DFT results

At the r²SCAN level, ScSbO4 in I-4 shows a lattice constant a of 6.060 Å and a lattice constant c of 8.705 Å. At the MS2 level, the (0 1 0) surface of Li$_{2}$MnO$_{2}$F in #9 (13.1-Å-thick slab) shows a net magnetic moment of 0.67 μB/atom. According to r²SCAN, the (100) surface of SnGeSi in Ima2 (8.2 Å film, hydrogen-capped) has a calculated band gap of 1.14 eV. At the PET-OMAD-S (machine-learned potential) level, the (10$\bar{1}$0) surface of HfZr$_{2}$N$_{3}$ in #164 (8.4-Å-thick slab) shows a surface energy of 2.81 J/m2. At the r²SCAN level, TiO$_{2}$ in #137 shows a volume of 9.8 Å³/atom. Measurements on TiO2 (P42/mnm) find a volume of 10.41 Å³/atom (diffraction). At the PBE+D3(BJ) level, Ge$_{7}$C in #215 shows a density of states within about 0.4 eV of the Fermi level of 0.125 states/eV per atom. According to revTPSS, a neutral Mg vacancy (V$_\text{Mg}$) (site 1 of 4) in Ca$_{2}$Mg$_{4}$AsBi$_{3}$ in #156 (periodic cell with 30 atoms) has a calculated widest gap near the Fermi level of 0.452 eV and a calculated gap between filled and empty levels of 0.000 eV. According to PBE+D3(BJ), Br_Te in trigonal Ga4TeSeS2 in P3m1 (substitution level 1/4) has a substitution energy of -0.18 eV. At the HSE06 level, the (0 1 0) surface of YSc$_{2}$N$_{3}$ in #71 (4.7-Å-thick slab) shows a calculated band gap of 1.60 eV. At the TPSS level, the (11$\bar{2}$0) surface of Cd$_{2}$SeTe in #156 (8.9-Å-thick slab) shows an electron affinity of 3.93 eV. At the PET-OMat-S (machine-learned potential) level, HfTi4N5 in I4/m shows an elastic constant C44 of 128.4 GPa, a Poisson's ratio (Hill average) of 0.266, a longitudinal speed of sound in a polycrystal of 7.962 km/s, a transverse speed of sound in a polycrystal of 4.493 km/s and an elastic Debye temperature of 688.4 K. At the PBEsol level, a neutral Mn vacancy in MnS in R-3m (28-atom cell) shows a mean outward shift of the defect site's first shell of neighbours of 0.109 Å and a largest shift of a host atom of 0.140 Å.